HfTa₂NbC₄ (hafnium tantalum niobium carbide) (I4/mmm, #139) by DFT (PBEsol) => density of states within about 0.4 eV of the Fermi level 0.290 states/eV per atom
NbWSe₄ (niobium tungsten selenide) (P6̄m2, #187) by DFT-LDA => density of states within about 0.4 eV of the Fermi level 0.409 states/eV per atom
Mg₆Zn₂BN (P4/mmm, #123), neutral B antisite on the Zn site, 40-atom simulation cell by BLYP => density of states within about 0.4 eV of the Fermi level 0.337 states/eV per atom
Ti2Pt2AlAs (Pmn21) by DFT (PBEsol) => density of states within about 0.4 eV of the Fermi level 0.569 states/eV per atom
Si4C3Ge (Amm2), P substituting for Ge, 1 in 4 by DFT-LDA => density of states within about 0.4 eV of the Fermi level 0.094 states/eV per atom
PtTe2 (P-3m1), Se substituting for Te, 1 in 18 by DFT (PBE) => density of states within about 0.4 eV of the Fermi level 0.372 states/eV per atom
yttrium dicarbide (YC₂) (Immm, #71), (100) biaxial strain, ε_∥ = +1% by DFT (PBE) => density of states within about 0.4 eV of the Fermi level 0.268 states/eV per atom
BaReO₃ (barium rhenium oxide) (Pm3̄m, #221) by AM05 => density of states within about 0.4 eV of the Fermi level 0.541 states/eV per atom
Ru-Rh compound Ru₃Rh (P6̄m2, #187), Ru-site Au (next to 12 Ru), doped with 8.33% gold and biaxially strained by -0.5% in the (0001) plane by DFT (PBE) => density of states within about 0.4 eV of the Fermi level 1.147 states/eV per atom
epsilon-Au₃In, In-site Ga, dopant: Ga, 25% by DFT (PBEsol) (remark: doubtful) => density of states within about 0.4 eV of the Fermi level 0.318 states/eV per atom
Mg-Cu-Al compound MgCuAl₂ (Cmcm, #63), neutral Mg antisite on the Cu site, 32-atom simulation cell by r²SCAN+rVV10 => density of states within about 0.4 eV of the Fermi level 0.246 states/eV per atom
NbWSe₃Te (P3m1, #156), Te-site Bi, dopant: Bi, 11.1% by rVV10 => density of states within about 0.4 eV of the Fermi level 0.398 states/eV per atom
AuCu₂AsS₄ (P4̄2m, #111) by DFT (PBEsol) => density of states within about 0.4 eV of the Fermi level 0.442 states/eV per atom
HfZrTaN₃ (hafnium zirconium tantalum nitride) (C2, #5) by revPBE => density of states within about 0.4 eV of the Fermi level 0.331 states/eV per atom
CuAl2-type chromium diantimonide by r2SCAN meta-GGA => density of states within about 0.4 eV of the Fermi level 0.570 states/eV per atom, spin polarisation near the Fermi level 14.47 %, largest spin moment on one atom 2.765 μB [experiment: CrSb2 (orthorhombic marcasite, Pnnm): ordered moment 1.9 μB (for Cr, neutron diffraction)]
B20 PtAl, neutral interstitial B, 32-atom simulation cell by DFT (PBEsol) => density of states within about 0.4 eV of the Fermi level 0.192 states/eV per atom
titanium trialuminide (TiAl₃) (C2/m, #12), Ti-site Ta, on 1 of 8 sublattice sites by r2SCAN meta-GGA => density of states within about 0.4 eV of the Fermi level 0.331 states/eV per atom
TiReGe (titanium rhenium germanide) (P31m, #157), neutral Ge antisite on the Ti site, 27-atom simulation cell by DFT (PBE) => density of states within about 0.4 eV of the Fermi level 0.371 states/eV per atom
La-Cu-Sn compound LaCu₂Sn₂ (P4/nmm, #129) by LAK => density of states within about 0.4 eV of the Fermi level 0.331 states/eV per atom
Hf₂Ta₃C₅ (hafnium tantalum carbide) (R3̄m, #166), C-site N (site 2 of 3), dopant: N, 20% by DFT (PBE) => density of states within about 0.4 eV of the Fermi level 0.272 states/eV per atom
Mn-Fe compound MnFe₃ (Cmmm, #65) by DFT-LDA => density of states within about 0.4 eV of the Fermi level 1.179 states/eV per atom, spin polarisation near the Fermi level 37.58 %, largest spin moment on one atom 2.250 μB
rutile VO2 (P42/mnm), Bi substituting for V, under +2.4% of biaxial strain in the (001) plane, 12.5% Bi by DFT (PBE) => density of states within about 0.4 eV of the Fermi level 0.424 states/eV per atom, spin polarisation near the Fermi level 85.38 %, net spin moment of the cell 5.998 μB, largest spin moment on one atom 1.124 μB
SrPtSi (P213), neutral Pt interstitial, 24-atom cell by DFT (PBE) => density of states within about 0.4 eV of the Fermi level 0.295 states/eV per atom
Sn₂CGe (Cm, #8), Sn-site Ga (next to 1 C), on 1 of 18 sublattice sites by DFT (PBE) => density of states within about 0.4 eV of the Fermi level 0.121 states/eV per atom
HfNbAlC (P-3m1), N substituting for C (next to 6 Nb), 1 in 8 by DFT-LDA => density of states within about 0.4 eV of the Fermi level 0.360 states/eV per atom
gallium bismide (GaBi) (P4/nmm, #129), Ga-site Cd, dopant: Cd, 6.25% by DFT-LDA => density of states within about 0.4 eV of the Fermi level 0.416 states/eV per atom
W₅Mo₂C₇ (tungsten molybdenum carbide) (Cm, #8), neutral C vacancy (site 6 of 7), 42-atom simulation cell by r2SCAN meta-GGA => density of states within about 0.4 eV of the Fermi level 0.184 states/eV per atom
orthorhombic zirconium ruthenium phosphide, P-site As, dopant: As, 25% by LAK => density of states within about 0.4 eV of the Fermi level 0.508 states/eV per atom
Ni-Al compound Ni₃Al₅ (P4/mmm, #123), neutral interstitial H, 32-atom simulation cell by optB88-vdW => density of states within about 0.4 eV of the Fermi level 0.333 states/eV per atom
LiFe₆Si₂Ge₂ (R3m, #160) by LAK => density of states within about 0.4 eV of the Fermi level 0.367 states/eV per atom, spin polarisation near the Fermi level -13.86 %, largest spin moment on one atom 2.528 μB
Ba2SrSi6 (P-1), neutral Sr vacancy, 36-atom cell by r2SCAN meta-GGA => density of states within about 0.4 eV of the Fermi level 0.294 states/eV per atom
Ti₄C₃ (titanium carbide) (R3̄m, #166), Ti-site Cd (site 2 of 2), on 1 of 16 sublattice sites by DFT (PBEsol) => density of states within about 0.4 eV of the Fermi level 0.576 states/eV per atom